First-principles data

| Crystal | Symmetry | Case | Functional | Result | experiment |
|---|---|---|---|---|---|
| CsSiH2 | C2 | - | DFT-r2SCAN | highest zone-centre vibration of the computed cell 1936 cm⁻¹ | - |
| chalcopyrite CuAlS₂ | - | - | DFT-PBEsol | volume 18.0 Å³/atom | volume 18.57 Å³/atom (diffraction) |
| 1T-TaSe₂ | P-3m1 | [11-20] axis strained uniaxially by +1.6% | rVV10 | volume 23.0 Å³/atom | unstrained TaSe2 (P63/mmc): volume 21.75 Å³/atom (diffraction) |
| HfTiSe2Te2 | P-3m1 | +0.5% uniaxial strain along [11-20] | r2SCAN+D3(BJ) | density of states within about 0.2 eV of the Fermi level 0.407 states/eV per atom; energy relative to the unstrained cell 0.191 meV/atom; uniaxial stress, positive in tension 0.470 GPa | - |
| MgLi₂SnTe₄ | I-4 | under an applied pressure of 1 GPa | PET-OMAD-S (machine-learned potential) | volume 31.0 Å³/atom | - |
| T′-La2CuO4 | I4/mmm | -2.25% biaxial strain in the (100) plane | HISS | density of states within about 0.2 eV of the Fermi level 0.083 states/eV per atom; energy relative to the unstrained cell 10.58 meV/atom; mean in-plane stress, positive in tension -5.393 GPa | - |
| In2GaAlP4 | Pm | - | DFT-PBEsol | lowest optical phonon at the zone centre (negative if imaginary) 51.96 cm⁻¹ | - |
| Sb₂S₃ | P2₁/m | - | HISS | theoretical band gap 1.68 eV | Sb2S3 (orthorhombic): band gap 1.7 eV (0 K, approximate) |
| VMoGe₄ | C2/m | - | DFT-HSE06 | lowest optical phonon at the zone centre (negative if imaginary) 140.1 cm⁻¹ | - |
| LaAgSb2 | P4/nmm | - | DFT-HSE06 | theoretical band gap 0.00 eV | band gap 0 eV (a metal, no gap) |
| In₂SeS | R3m | - | PET-OMAD-S (machine-learned potential) | formation energy -0.43 eV/atom | - |
| Cu₃Ag | I4/mmm | - | optB88-vdW | density of states within about 0.2 eV of the Fermi level 0.290 states/eV per atom; mean Fermi velocity 11.06 10⁵ m/s | - |